Simulation summary

* Mg4Bi3 (I-43d): PBEsol bulk modulus 46 GPa
* tetragonal InAg2BSe4 (I-4): PBEsol formation energy per atom -0.21 eV/atom
* RuO2 (Pa-3): PBEsol unit cell dimension a 4.817 Å; vs expt.: a = 4.859 Å (time-of-flight neutron powder diffraction)
* orthorhombic In2Al2Cu2Ag (Amm2): LDA (remark: doubtful: it includes the strain energy of another functional's geometry) ΔE_mix vs. I4mm AgCu2Al4 and I4mm AgCu2In4 59.63 meV per atom
* tetragonal Ru5V4Sc(110) (P4/mmm), 4.2 Å film: HSE06 (remark: doubtful: it includes the strain energy of another functional's geometry) surface formation energy 2.32 J/m2
* hexagonal lanthanum yttrium oxide (LaYO3) (P-6m2), zirconium dopant on a lanthanum site (ZrLa), 1 in 6: HSE06 calculated width of the largest electronic gap close to E_F 3.136 eV, calculated energy separation between the highest filled and lowest empty states 0.000 eV
* monoclinic Ga6InP4As3 (Cm), neutral arsenic monovacancy (VAs) (site 3 of 3), 42-atom cell, from the pure elements: r2SCAN (remark: doubtful) defect formation enthalpy ΔH_f 3.81 eV
* monoclinic Mo8WTa2(001) (C2/m), 6.8 Å film: r2SCAN mean nearest-neighbour distance 2.599 Å, vertical distance between the film's topmost and bottommost nuclei 5.755 Å, minimum distance between any two atoms 2.523 Å
* Ta2W3S8Se2 (P1): N12 electronic density of states near the Fermi level (within about 0.4 eV) 0.259 states/eV per atom
* tetragonal lead iron tantalate (Pb2FeTaO6) (I4/m), (100) surface, 5.6 Å film: HSE06 (remark: not the ground state) surface formation energy 0.35 J/m2
* tetragonal Mn2LuGe2(100) (I4/mmm), 5.8 Å film: PBEsol mean nearest-neighbour distance 2.476 Å, vertical distance between the film's topmost and bottommost nuclei 4.025 Å, minimum distance between any two atoms 2.335 Å
* Cu2CdSiS2Te2 (Fmm2): PET-OMat-S (machine-learned potential) bulk modulus 55 GPa
* trigonal SnAuPdSb(11-20) (P3m1), 4.2 Å film: r2SCAN+SOC calculated E_g 0.00 eV
* CuIn2AsTe2 (F222): PBEsol+D3 calculated E_g 0.00 eV
* Nb4NiP (P4/mcc), (101) surface, 3.8 Å film: HISS (remark: doubtful: it includes the strain energy of another functional's geometry) surface formation energy 2.33 J/m2
* tetragonal AlCu4Au5 (P4/mmm), cadmium dopant on a gold site (CdAu) (next to 2 Au and 8 Cu), 1 in 20: r2SCAN electronic density of states near the Fermi level (within about 0.4 eV) 0.277 states/eV per atom
* tetragonal TiZrSi(100) (P4/nmm), 9.4 Å film: BEEF-vdW electronic density of states near the Fermi level (within about 0.2 eV) 1.209 states/eV per atom
* tetragonal Mo3Ta2 (I4/mmm), neutral molybdenum monovacancy (VMo) (8-fold site), 25-atom cell, Mo-rich: SOGGA (remark: doubtful: it includes the strain energy of another functional's geometry) defect formation enthalpy ΔH_f 3.77 eV
* tetragonal Rh9Nb2Sc (P4/mmm): r2SCAN+SOC formation energy per atom -0.61 eV/atom
* D022 tantalum trialuminide, arsenic dopant on an aluminum site (AsAl) (site 2 of 2), 1 in 27: PBEsol energy of substitution 1.09 eV
* Cd2Zn2SeTe3 (Pm), neutral O interstitial, 32-atom cell: BEEF-vdW calculated width of the largest electronic gap close to E_F 0.882 eV, calculated energy separation between the highest filled and lowest empty states 0.882 eV
* triclinic PtPdTa8 (P-1): r2SCAN electronic density of states near the Fermi level (within about 0.4 eV) 0.772 states/eV per atom, shear modulus (VRH average) 71.83 GPa, E_VRH 194.1 GPa, ΔE_mix vs. I4/m Ta4Pt and I4/m Ta4Pd -2.026 meV per atom, ν_H 0.351, polycrystalline P-wave velocity 4.328 km/s
* hexagonal AlTi4GeC2 (P-6m2): LDA electronic density of states near the Fermi level (within about 0.4 eV) 0.403 states/eV per atom
* monoclinic Zn8Mg2Se2Te5S3 (Pm): HSE06 calculated E_g 1.76 eV